DFT results

Sn4Pt (space group Ccce)
functional: r2SCAN meta-GGA
volume: 24.0 Å³/atom
experimental value: volume 23.39 Å³/atom (diffraction)

ZrHfCo4Si4 (space group Cmmm)
functional: DFT (PBEsol)
volume: 13.1 Å³/atom

Mn8Zr3Hf (space group P3m1)
functional: DFT (PBEsol)
volume: 13.7 Å³/atom

GaBSb2 (space group R3m)
functional: MACE-MPA-0 (machine-learned potential)
volume: 23.7 Å³/atom

CdMg2PI2Cl (space group P4/mmm)
functional: DFT (PBE)
volume: 27.0 Å³/atom

Ga3InO6 (space group R3)
functional: DFT (PBE)
volume: 10.8 Å³/atom

SnHfS4 (space group Imma)
functional: r2SCAN meta-GGA
volume: 23.4 Å³/atom

Bi4Se4I3Br (space group Pm)
functional: DFT (PBEsol)
volume: 31.4 Å³/atom

Ti3CN2 (space group Immm)
functional: DFT (PBEsol)
volume: 9.5 Å³/atom

NiAs-type chromium(II) selenide
functional: CHGNet 0.3.0 (machine-learned potential)
remark: not the ground state
volume: 19.3 Å³/atom
experimental value: volume 17.97 Å³/atom (diffraction)

ThAsTe (space group P4/nmm)
functional: DFT (PBEsol)
volume: 26.4 Å³/atom

SiGe3O8 (space group P2)
functional: DFT (PBEsol)
volume: 8.8 Å³/atom

Cd2SnO4 (space group Pbam)
functional: MACE-MPA-0 (machine-learned potential)
volume: 13.2 Å³/atom
experimental value: volume 12.51 Å³/atom (diffraction)

TiGe2O6 (space group C2)
functional: DFT (PBEsol)
volume: 15.2 Å³/atom

NiPd2RuGe2 (space group P-4m2)
functional: DFT (PBE)
volume: 14.8 Å³/atom

α-lithium oxide
functional: PBE+D3(BJ)
volume: 8.0 Å³/atom
experimental value: volume 8.19 Å³/atom (diffraction)

vacancy-ordered double perovskite Rb2HfCl6 (space group Fm-3m)
functional: DFT (PBE)
volume: 31.7 Å³/atom

zinc-blende gallium phosphide (space group F-43m)
functional: DFT (PBE)
volume: 20.8 Å³/atom
experimental value: volume 20.24 Å³/atom (diffraction)

Mo3WSe8 (space group Pmm2)
functional: GFN1-xTB (tight binding)
volume: 19.7 Å³/atom

Si2N2O (disilicon dinitride oxide) (space group Cmc2_1)
functional: DFT (PBEsol)
volume: 12.0 Å³/atom
experimental value: volume 11.76 Å³/atom (diffraction)

zinc-blende indium phosphide
functional: Vashishta (force field)
volume: 25.3 Å³/atom
experimental value: volume 25.03 Å³/atom (diffraction)

W3V (space group Fm-3m)
functional: DFT (PBE)
volume: 15.4 Å³/atom

Ga7As2P2Sb3 (space group P1)
functional: DFT (PBE)
volume: 25.2 Å³/atom

RbTaO3 (space group P4mm)
functional: SevenNet-l3i5+D3(BJ) (machine-learned potential)
volume: 16.6 Å³/atom
experimental value: RbTaO3 (C2/m): volume 16.53 Å³/atom (diffraction)